K2PO3F (Pnma) by DFT-PBEsol => electron effective mass 0.52 electron masses
rutile titania, ε_[001] = +2%, uniaxial by revPBE => volume 10.9 Å³ per atom; vs observed: unstrained TiO2 (P42/mnm): volume = 10.38 Å³/atom (diffraction)
InGaAsSb (R3m) by DFT-PBEsol => formation energy -0.16 eV per atom
hafnium vanadium carbide (Hf₃VC₄) (Pm-3m) by rev-vdW-DF2 => formation energy -0.81 eV per atom
2H-ScCuO₂ by PET-OMat-S (machine-learned potential) => volume 13.1 Å³ per atom; vs observed: volume = 12.78 Å³/atom (11 K, diffraction)
scandium indium aluminum nitride (ScInAl₄N₆) (Cm) by DFT-PBEsol => lattice constant a 5.623 Å, lattice constant b 9.781 Å, lattice constant c 5.106 Å, density 4.160 g/cm³, mean distance to the nearest neighbour 1.930 Å, β of the conventional cell 90.14 °
sodium bismuthate(V) (NaBiO₃) (R3c), starting from the R3c structure by SevenNet-0 (machine-learned potential) => bulk modulus 87 GPa
lithium hafnium oxide (Li₈HfO₆) (R-3), ε_biax = +3% in the (0001) plane by MACE-MPA-0+D3(BJ) (machine-learned potential) => volume 9.1 Å³ per atom
Ca2RuNbO6 (P4/mmm) by PW91 (remark: doubtful) => spin polarisation near the Fermi level -51.81 %
SnS2, sheet by DFT (LDA) => mean in-plane Young's modulus of the sheet 73.37 N/m
In5AlAs6 (Cm), +1.5% uniaxial strain along [100] by r2SCAN+D4 => theoretical smallest direct gap 0.324 eV
cubic strontium tin oxide (Pm-3m) by DFT-PBEsol => formation energy -2.29 eV per atom